crystal & space group & case & functional & result & expt. \\
\hline
CuNiThLaSi2 & P3m1 & (10-12)-oriented surface, no spin & r2SCAN & surface energy 1.28 J/m² & - \\
Ga2Y4O9 & P21/c & - & HSE06 & volume 14.0 Å³ per atom & - \\
Al4ScRbCTeSe5 & Cm & - & r²SCAN+rVV10 & energy above competing phases 33 meV/atom & - \\
ZnLi2SiS4 & Pmn21 & (010)-oriented surface & HSE06, as a correction to r²SCAN+rVV10 & ionisation energy by HSE06 at the most stable face 6.30 eV; electron affinity by HSE06 2.16 eV & - \\
BeTiC & P63/mmc & - & r2SCAN & formation energy -0.63 eV per atom & - \\
KLi2TaSi4O12 & C2 & - & r2SCAN & formation energy -2.92 eV per atom & - \\
Hf5Te4 & I4/m & - & PBEsol & magnetic moment 0.00 μB per atom & - \\
Mg4TeSe3 & P3m1 & - & r²SCAN+rVV10 & shear modulus 15 GPa; Young's modulus 42 GPa & - \\
MnN & Cm & - & r2SCAN & bulk modulus 182 GPa & MnN (I4/mmm): bulk modulus 173 GPa (powder, X-ray diffraction in a diamond anvil cell) \\
Bi3AsTe3 & P21/m & (102)-oriented surface & r²SCAN+rVV10 & surface energy 0.30 J/m² & - \\
Al2ScB4 & R-3m & - & r2SCAN & mean surface energy of the equilibrium shape 1.68 J/m²; share of the equilibrium shape on its main form of face 26 %; flatness of the equilibrium shape 1.49; elongation of the equilibrium shape 1; sphericity of the equilibrium shape 0.93; formation energy of a 5 nm particle -0.258 eV per atom & - \\
ZnCu16Sr7O24 & P1 & - & r²SCAN+U & magnetic moment 0.00 μB per atom & - \\
Sn2CaLi2Te4 & R-3m & interstitial H atom & the study of a defect (r²SCAN, against HSE06's band edges) & defect's formation energy in mid-gap, under the growth that favours it 1.57 eV & - \\
SrThB2O6 & Pmn21 & (100)-oriented surface, against: GaN & r2SCAN & semilocal ionisation energy 6.94 eV; semilocal electron affinity 1.77 eV & - \\
Sn4NiMn4 & P4/mcc & - & r2SCAN & largest atomic moment 3.77 μB; magnetisation 0.00 T; size of the spin polarisation at Fermi level 0.00 %; lead of parallel spins over the best other order -27 meV per magnetic atom & - \\
Pt8Rh4Li6Ge3Si3 & P4/mmm & (001)-oriented surface & RPBE & adsorption energy of O by RPBE 0.54 eV; adsorption energy of CO by RPBE -0.47 eV; adsorption energy of O less that of CO by RPBE 1.01 eV & - \\
PtK4O5 & C2 & (10-1)-oriented surface & r2SCAN & surface energy 0.37 J/m² & - \\
corundum-type Ti2O3 & R-3c & - & HSE06 & computed band gap 1.71 eV & band gap 0.2 eV (corundum, 298 K) \\
Pb2CaO2Br2 & C2/m & - & r2SCAN & shear modulus 12 GPa; Young's modulus 31 GPa & - \\
GdCa7OF15 & P-6m2 & - & r2SCAN & formation energy -3.99 eV per atom & - \\
AuIrMn2 & P4/mmm & - & r2SCAN & volume 15.0 Å³ per atom & - \\
Mg6As3P & Ia-3 & - & r2SCAN & formation energy -0.80 eV per atom & - \\
PbBa3O & Imma & - & r2SCAN & volume 33.1 Å³ per atom & PbBa3O (Pm-3m): volume 32.54 Å³/atom (diffraction) \\
Sc8Cs6O15 & C2/m & - & a learned potential, on slabs that it relaxed and DFT didn't & mean surface energy of the equilibrium shape, from slabs that a learned potential relaxed and DFT didn't 0.38 J/m²; share of the equilibrium shape on its main form of face, from slabs that a learned potential relaxed and DFT didn't 41 %; flatness of the equilibrium shape, from slabs that a learned potential relaxed and DFT didn't 1.28; elongation of the equilibrium shape, from slabs that a learned potential relaxed and DFT didn't 1.86; sphericity of the equilibrium shape, from slabs that a learned potential relaxed and DFT didn't 0.79 & - \\